Calculated properties

DFT-HSE06 run on Br2 Dy2 Ge1 [P-3m1, trigonal] (remark: 4f levels left out) finished: calculated minimum direct band gap = 0.88 eV, calculated fundamental gap including spin–orbit effects = 0.37 eV
optB86b-vdW run on In1 Te1 [P6_3/mmc, hexagonal] finished: calculated minimum direct band gap = 0.24 eV [measured: In1 Te1 (P63/mmc): band gap 2.1 eV (film, 1 layer, scanning tunnelling spectroscopy)]
DFT-HSE06 run on Ge1 Na4 O4 [P-1, triclinic] finished: calculated minimum direct band gap = 4.75 eV
DFT-HSE06 run on Cd2SiO4 [R-3] finished: calculated minimum direct band gap = 3.40 eV
DFT-HSE06 run on Ge2 Te3 [C2, monoclinic] finished: calculated minimum direct band gap = 1.53 eV
DFT-HSE06 run on Ga3 N5 Ra3 [C2/c, monoclinic] finished: calculated minimum direct band gap = 1.97 eV
r²SCANh run on anatase-type ZrO2 [I41/amd] finished: calculated minimum direct band gap = 5.60 eV, calculated fundamental gap including spin–orbit effects = 5.38 eV, mass density = 4.78 g/cc, decomposition energy (negative if stable) = 48 meV atom⁻¹ [measured: ZrO2 (monoclinic, P21/c): smallest direct gap 5.3 eV (electron energy loss spectroscopy), band gap 5.83 eV (direct), density 5.83 g/cm³ (theoretical (fully dense))]
DFT-HSE06 run on Ga2Al4O9 [C2/m] finished: calculated minimum direct band gap = 5.65 eV, calculated fundamental gap including spin–orbit effects = 5.55 eV, mass density = 4.48 g/cc, decomposition energy (negative if stable) = 9 meV atom⁻¹
DFT-HSE06 run on Au3AsSe4 [Pmn21] finished: calculated minimum direct band gap = 0.37 eV
HSE06+D3 run on Bi2 Pb2 S1 Se4 [P-3m1, trigonal] finished: calculated minimum direct band gap = 0.71 eV, mass density = 8.07 g/cc, decomposition energy (negative if stable) = 8 meV atom⁻¹
DFT-HSE06 run on Ba4 Nb2 O9 [P6_3/m, hexagonal] finished: calculated minimum direct band gap = 5.22 eV, mass density = 5.52 g/cc, decomposition energy (negative if stable) = -23 meV atom⁻¹
r²SCANh run on Ga1 La1 Te2 [P2_1/m, monoclinic] finished: calculated minimum direct band gap = 1.70 eV, calculated fundamental gap including spin–orbit effects = 1.58 eV, mass density = 6.45 g/cc, decomposition energy (negative if stable) = 43 meV atom⁻¹